r²SCAN+D3(BJ)-ATM predicts that AlCdNO (Pmc2_1, #26) has a lowest zone-centre optic mode frequency (negative when imaginary) of 70.53 1/cm, an average high-frequency dielectric constant of 4.723 and a mean long-wavelength refractive index of 2.173.
r²SCAN predicts that GaAuTe2 (I-42d, #122) (uniaxial strain ε = +1.2% along [110]) has a cell volume per atom of 30.2 A^3/atom.
PBEsol predicts that AuLi3 (Fm-3m, #225) has a cell volume per atom of 15.0 A^3/atom. Experiment gives it a volume of 15.64 Å³/atom (diffraction).
r²SCAN gives Zn2CdSe2Te (P3m1, #156) a harmonic average of the effective mass of holes over crystal directions of 0.223 m_0.